First-principles data

At the MACE-MPA-0 (machine-learned potential) level, orthorhombic Co₂NbZr₂ (Immm) (+2.4% biaxial strain in the (001) plane) shows an atomic volume of 17.4 Å3/atom.

At the DFT (PBEsol) level, hexagonal Ga₅Ba (P6/mmm) shows a theoretical band gap Eg of 0.00 eV.

At the evGW0@r2SCAN level, cubic PdYP (F4̄3m) shows a theoretical minimum vertical band gap of 1.124 eV.

At the PBEsol+DMFT level, trigonal Ni₂SrF₆ (P3̄1m) shows a largest paramagnetic-state d-shell local moment at long times of 1.933 μ_B and a largest instantaneous d-shell magnetic moment of 1.950 μ_B.

According to DFT (r2SCAN), Ba2CaB2Se4O2 (P-1) has a conduction-band effective mass of 0.84 m_0.

At the DFT (r2SCAN) level, ScAuO2 (R-3m) shows an atomic volume of 13.9 Å3/atom.

According to DFT (PBEsol), rhombohedral HgCd₂Be₂Se₅ (R3m) (remark: without LO-TO splitting) has a maximum zone-center phonon frequency (no LO-TO splitting) of 544 1/cm.

According to HSEsol, PtNiSi (P3m1) (+3.6% uniaxial strain along [1-100]) has a theoretical band gap Eg of 0.00 eV. Experimentally, unstrained PtNiSi (P-62m) has a band gap of 0 eV (metallic, no gap).

At the bond-order (force field) level, sphalerite zinc telluride (+2.4% uniaxial strain along [001]) shows an atomic volume of 27.6 Å3/atom. Experimentally, unstrained ZnTe (F-43m) has a volume of 28.22 Å³/atom (diffraction).

At the PET-MAD-S 1.6 (machine-learned potential) level, tetragonal Ga₂PdLaSi (I4mm) shows a lowest zone-center optical phonon frequency (negative if imaginary) of 92.84 1/cm.

According to DFT (PBEsol), monoclinic VH₄O₂BrCl (Cm) (remark: not the ground state; doubtful) has a conduction-band effective mass of 1.23 m_0.

According to WC, monoclinic Sn₃CdZnO₈ (Cm) has a formation energy of -1.50 eV atom⁻¹.

According to hybrid DFT (HSE06), trigonal Al₂Ga₂N₃As (P3m1) (remark: without LO-TO splitting) has a maximum zone-center phonon frequency (no LO-TO splitting) of 717 1/cm.

According to PET-OMat-S (machine-learned potential), stannite SnZnAg₂Te₄ has a lowest zone-center optical phonon frequency (negative if imaginary) of 34.62 1/cm, a κl,avg (300 K) of 1.898 W/(m·K), a lattice thermal conductivity κ⊥ (normal to c) at 300 K of 2.008 W/(m·K), a κL along the c axis at 300 K of 1.678 W/(m·K) and an isotropic average of the lattice thermal conductivity tensor at 300 K in the absence of isotopic disorder of 1.908 W/(m·K).

At the DFT (r2SCAN) level, cubic InPd₂Mg (Fm3̄m) (on the lattice of TiPd2In) shows a theoretical band gap Eg of 0.00 eV.

According to DFT (PBEsol), hexagonal NaCsSe (P6̄m2) (remark: without LO-TO splitting) has a maximum zone-center phonon frequency (no LO-TO splitting) of 206 1/cm.